Calculated properties

Q: What does DFT (r2SCAN) give for monoclinic ordered Ga<sub>0.375</sub>Al<sub>0.625</sub>N [Cm, monoclinic] (remark: doubtful: it includes the strain energy of another functional's geometry)?
A: The formation enthalpy is -1.23 eV/atom.

Task: estimate the DFT (PBE) result for M-TaYO<sub>4</sub> (remark: doubtful: it includes the strain energy of another functional's geometry).
Answer: formation enthalpy -3.33 eV/atom
In the lab, it shows a formation enthalpy of -2067 kJ/mol (powder, 298 K, oxide melt solution calorimetry).

Q: What does DFT (PBE) give for trigonal CuMgNF [P3m1, trigonal]?
A: The formation enthalpy is -0.75 eV/atom.

Task: estimate the PET-OMat-S (machine-learned potential) result for PdSb2 [C2/c].
Answer: formation enthalpy -0.20 eV/atom

Q: What does DFT (LDA) give for tetragonal GeBiSbTe4 [I-4m2] (remark: doubtful: it includes the strain energy of another functional's geometry)?
A: The formation enthalpy is 0.01 eV/atom.

Q: What does DFT (PBE) give for monoclinic Fe<sub>17</sub>Y<sub>2</sub>C [C2/m, monoclinic]?
A: The formation enthalpy is -0.04 eV/atom.

Q: What does DFT (PBEsol) give for tetragonal La<sub>2</sub>CH<sub>2</sub> [I-4m2, tetragonal]?
A: The formation enthalpy is -0.08 eV/atom.

Q: What does PET-OMat-S (machine-learned potential) give for monoclinic Al<sub>6</sub>TaTi [C2/m, monoclinic]?
A: The formation enthalpy is -0.36 eV/atom.

Q: What does vdW-DF give for orthorhombic AlInCdO<sub>4</sub> [Imma, orthorhombic] (remark: doubtful: it includes the strain energy of another functional's geometry)?
A: The formation enthalpy is -2.04 eV/atom.

Task: estimate the DFT (r2SCAN) result for vacancy-ordered double perovskite SnRb<sub>2</sub>Br<sub>6</sub>.
Answer: formation enthalpy -1.52 eV/atom

Task: estimate the DFT (PBE) result for orthorhombic ErFeAu4 [Pmma].
Answer: formation enthalpy -0.23 eV/atom

Task: estimate the DFT (r2SCAN) result for monoclinic AlInCu<sub>2</sub>O<sub>4</sub> [C2/m, monoclinic].
Answer: formation enthalpy -1.75 eV/atom

Q: What does DFT (PBE) give for trigonal Sn<sub>3</sub>Mg<sub>4</sub>SiP<sub>8</sub> [P3m1, trigonal]?
A: The formation enthalpy is -0.26 eV/atom.

Task: estimate the PET-OMat-S (machine-learned potential) result for orthorhombic Zr<sub>2</sub>Pb<sub>2</sub>Se<sub>3</sub>Te<sub>3</sub> [Amm2, orthorhombic].
Answer: formation enthalpy -0.74 eV/atom

Q: What does DFT (PBEsol) give for monoclinic Cd<sub>4</sub>CaSrP<sub>4</sub> [C2/m, monoclinic]?
A: The formation enthalpy is -0.60 eV/atom.

Q: What does DFT (LDA) give for tetragonal ZrBaO<sub>2</sub>Se [P4/mmm, tetragonal]?
A: The formation enthalpy is -2.75 eV/atom.